tetragonal DyAsO$_4$ (dysprosium arsenate) (space group No. 141) / r2SCAN / average volume per atom: 13 A^3/atom [measured: volume = 13.10 Å³/atom (diffraction)]
tetragonal Al$_2$BeTe$_4$ (space group No. 82) / HSE06 / average volume per atom: 29 A^3/atom
D019 Mg$_{0.75}$Cd$_{0.25}$ / r2SCAN / average volume per atom: 21 A^3/atom
olivine-type Mg$_2$GeS$_4$ / r2SCAN / average volume per atom: 21 A^3/atom
monoclinic Ti$_9$Hf$_{18}$C$_{27}$O (space group No. 12), spin-restricted / r2SCAN / average volume per atom: 12 A^3/atom
trigonal CrScTeO$_6$ (space group No. 150) / r²SCAN+U / average volume per atom: 11 A^3/atom
hexagonal Lu$_2$CBi (space group No. 194) / r2SCAN / average volume per atom: 21 A^3/atom
Y5As2Se (space group Pnma) / r²SCAN+rVV10 / average volume per atom: 24 A^3/atom
orthorhombic RhYSb (space group No. 62), spin-restricted / r2SCAN / average volume per atom: 21 A^3/atom
orthorhombic SeF$_4$ (selenium tetrafluoride) (space group No. 19) / r²SCAN+rVV10 / average volume per atom: 15 A^3/atom
Nb48Si15P (space group P1) / r2SCAN / average volume per atom: 17 A^3/atom
Sr8Nb8O24N (space group Pmm2), no spin / r2SCAN / average volume per atom: 13 A^3/atom
η-carbide-type Zn$_3$Ti$_3$O / PBEsol / average volume per atom: 13 A^3/atom
triclinic Sn$_{16}$PtCa$_7$O$_{32}$ (space group No. 1) / r2SCAN / average volume per atom: 15 A^3/atom
orthorhombic YB$_3$O$_6$ (yttrium metaborate) (space group No. 72) / r2SCAN / average volume per atom: 10 A^3/atom
triclinic SnCd$_7$Mg$_8$Te$_8$Se$_8$ (space group No. 1) / HSEsol / average volume per atom: 30 A^3/atom